Computed values

* anatase-type ZrO$_2$: DFT-LDA atomic volume 14.0 Å^3/atom; vs experiment: ZrO2 (P21/c): volume = 11.73 Å³/atom (298 K, diffraction)
* rhombohedral Hf$_3$Ti$_3$N$_4$ in R32: r2SCAN meta-GGA calculated band-gap energy 0.00 eV
* stishovite (SiO$_2$), ε_[100] = +1.5%, uniaxial: GGA-PBEsol total (electronic + ionic) dielectric constant 10.9; vs experiment: unstrained SiO2 (phase not stated): static permittivity = 3.9
* hexagonal Ru$_4$GeSn in P$\bar{6}$: PET-OMat-S (machine-learned potential) atomic volume 15.8 Å^3/atom
* monoclinic TaW$_3$S$_8$ in Cm, -1% isotropic strain within the (100) plane: PBE+D3(BJ) longest Ta–neighbour distance in the first coordination sphere 2.457 Å, relative change in the (100) interplanar spacing 0.411 %
* monoclinic Tl$_2$SrPbI$_6$ in C2/m, (001) plane strained biaxially by -4.5%, remaining dimensions unchanged: PET-MAD-S 1.6 (machine-learned potential) E$_{strained}$ − E$_{unstrained}$ 22.87 meV/atom, average in-plane stress (σ$_{xx}$ + σ$_{yy}$)/2 (tensile > 0) -2.138 GPa
* rhombohedral LaGaSc$_2$O$_6$ in R3: r2SCAN+rVV10 (remark: doubtful) electron band mass 3.11 m_0
* rhombohedral PbSrZr$_2$O$_6$ in R3m: SevenNet-0 (machine-learned potential) formation energy from the elements -2.85 eV atom⁻¹
* monoclinic RuCoSi$_2$ in P2$_1$: GGA-PBE (remark: doubtful: the average over energy may be far from the value at the Fermi level itself, and can even change the other way) density of states within about 0.2 eV of the Fermi energy 0.465 states/eV per atom, spin polarization ratio near the Fermi energy -15.36 %
* 4H-SiC in P6$_3$mc, -1.6% isotropic strain within the (0001) plane: GFN1-xTB (tight binding) atomic volume 11.0 Å^3/atom; vs experiment: unstrained SiC (R3m): volume = 10.35 Å³/atom (diffraction)
* monoclinic SrTiGeO$_5$ in P2$_1$/c, +1.2% isotropic strain within the (001) plane: GGA-PBEsol electron band mass 1.05 m_0
* hexagonal YCl$_3$ in P6$_3$/m, at 1 GPa: GGA-PBEsol calculated minimum vertical band gap 4.033 eV
* SrO2 in I4/mmm: GGA-PBEsol density ρ 4.825 g cm⁻³, average nearest-neighbor distance 1.850 Å, lattice parameter along the a axis 3.523 Å, unit cell dimension c 6.633 Å, ⟨d⟩ from the Sr site to its 10 NNs 2.594 Å; vs experiment: density = 4.78 g/cm³ (tetragonal, 298 K), a = 3.567, c = 6.616 Å (tetragonal CaC2 type)
* cubic TiNi$_2$Al in Fm$\bar{3}$m: r2SCAN meta-GGA density of states within about 0.2 eV of the Fermi energy 0.811 states/eV per atom, avg. Fermi velocity v$_F$ 3.260 10⁵ m/s
* trigonal GaAlAs$_2$ in P3m1, -2% isotropic strain within the (0001) plane: GGA-PBEsol E$_{strained}$ − E$_{unstrained}$ 9.852 meV/atom, average in-plane stress (σ$_{xx}$ + σ$_{yy}$)/2 (tensile > 0) -3.493 GPa
* tetragonal K$_2$TeBr$_6$: GGA-PBE electron band mass 0.70 m_0
* monoclinic LaTaO$_4$ in P2/c: SevenNet-0+D3(BJ) (machine-learned potential) formation energy from the elements -3.35 eV atom⁻¹
* tetragonal YAlN$_2$ in P4/mmm: AM05 atomic volume 12.0 Å^3/atom
* hexagonal AlBNAs in P$\bar{6}$m2: PBE+D3(BJ) stiffness matrix element C33 37.13 GPa, stiffness matrix element C44 8.60 GPa
* In2GeSiO7 in Cm: mBJ (remark: doubtful) direction-averaged hole mass m$_h$ (harmonic mean) 2.721 m_0
* monoclinic In$_5$NP$_3$As in Cc, Cc configuration, 42% heteroatomic pairs: PBE+D3(BJ) formation energy from the elements -0.09 eV atom⁻¹
* hexagonal K$_3$Cl$_2$I in P$\bar{6}$m2: r2SCAN meta-GGA electron band mass 0.43 m_0
* Ca2TiSiO6 in Fm-3m, +1.5% biaxial strain in the (001) plane: r2SCAN+D3(BJ) (remark: doubtful) direction-averaged hole mass m$_h$ (harmonic mean) 1.069 m_0
* WMoS$_2$Se$_2$, 2D sheet, strained +0.8% along both in-plane axes: GGA-PBEsol IP 5.55 eV
* L10 PtPd, -1% isotropic strain within the (001) plane: EAM (force field) E$_{strained}$ − E$_{unstrained}$ 2.012 meV/atom, average in-plane stress (σ$_{xx}$ + σ$_{yy}$)/2 (tensile > 0) -2.198 GPa
* tetragonal AlGa$_2$As$_3$ in I$\bar{4}$m2: GGA-PBEsol atomic volume 22.8 Å^3/atom
* orthorhombic BaSrHfTiO$_6$ in Pmmm, ε_[001] = -0.75%, uniaxial: GGA-PBEsol atomic volume 13.1 Å^3/atom
* trigonal In$_3$AsSb$_2$ in P3m1, +1.5% isotropic strain within the (0001) plane: SevenNet-0 (machine-learned potential) E$_{strained}$ − E$_{unstrained}$ 2.790 meV/atom, average in-plane stress (σ$_{xx}$ + σ$_{yy}$)/2 (tensile > 0) 0.872 GPa
* rhombohedral MgLa$_2$TiO$_6$ in R$\bar{3}$: GGA-PBE (remark: without LO-TO splitting) highest phonon wavenumber at q = 0 (without LO–TO splitting) 691 cm^-1; vs experiment: MgLa2TiO6 (P21/c): highest zone-centre phonon = 722.2 cm⁻¹ (powder, Raman)
* Ba2CaHf3O9 in Amm2, -2.4% uniaxial strain along [100]: PET-OMAD-S (machine-learned potential) E$_{strained}$ − E$_{unstrained}$ 7.752 meV/atom, applied uniaxial stress (σ > 0 for tension) -7.469 GPa
* trigonal HfMoN$_2$ in P$\bar{3}$m1: SCAN density of states within about 0.2 eV of the Fermi energy 0.308 states/eV per atom
* tetragonal LiTaO$_3$ in P4/mbm: SevenNet-l3i5+D3(BJ) (machine-learned potential) ΔE (vs. R3c phase) 101.4 meV/atom